{"formula": "ordered Mg0.75Hg0.25S0.75Se0.25", "sg": "Amm2, no. 38", "xc": "PBEsol", "density [g/cm³]": 3.863, "mean distance to the nearest neighbour [Å]": 2.473, "lattice constant a [Å]": 4.105, "lattice constant b [Å]": 8.171, "lattice constant c [Å]": 11.50, "mean distance from the Mg site to its 4 nearest neighbours [Å]": 2.483}
{"formula": "alpha-molybdenum(IV) telluride", "xc": "r2SCAN+rVV10", "density [g/cm³]": 7.540, "mean distance to the nearest neighbour [Å]": 2.724, "lattice constant a [Å]": 3.546, "lattice constant c [Å]": 14.20, "mean distance from the Mo site to its 6 nearest neighbours [Å]": 2.724, "experiment": "density 7.7 g/cm³, a = 3.521, c = 13.966 Å (2H, XRD)"}
{"formula": "zinc-blende tungsten mononitride", "xc": "PBEsol", "density [g/cm³]": 13.26, "mean distance to the nearest neighbour [Å]": 2.004, "lattice constant a [Å]": 4.628, "shortest distance from W to another atom [Å]": 2.004, "experiment": "WN (hexagonal, P-6m2): density 15940 kg/m³"}
{"formula": "K3Na2AuO2Te", "sg": "P-4m2", "xc": "HSE06", "density [g/cm³]": 3.552, "mean distance to the nearest neighbour [Å]": 2.482, "lattice constant a [Å]": 5.135, "lattice constant c [Å]": 9.217, "mean distance from the Na site to its 2 nearest neighbours [Å]": 2.594}
{"formula": "ordered Sn0.5Ge0.5Se", "sg": "Pmn2_1, no. 31", "xc": "r2SCAN+rVV10", "density [g/cm³]": 5.722, "mean distance to the nearest neighbour [Å]": 2.653}
{"formula": "Ta2Ru2SiGe", "sg": "Pm", "xc": "r2SCAN", "density [g/cm³]": 12.17, "mean distance to the nearest neighbour [Å]": 2.540, "lattice constant a [Å]": 4.325, "lattice constant b [Å]": 3.172, "lattice constant c [Å]": 6.718, "β of the conventional cell [°]": 100.2}
{"formula": "FeCo8", "sg": "I4/mmm, no. 139", "xc": "PBEsol", "density [g/cm³]": 9.278, "mean distance to the nearest neighbour [Å]": 2.427, "lattice constant a [Å]": 7.380, "lattice constant c [Å]": 3.466, "mean distance from the Fe site to its 12 nearest neighbours [Å]": 2.475}
{"formula": "NaBaCdSb", "sg": "P4_2/mmc, no. 131", "xc": "r2SCAN", "density [g/cm³]": 5.031, "mean distance to the nearest neighbour [Å]": 3.496}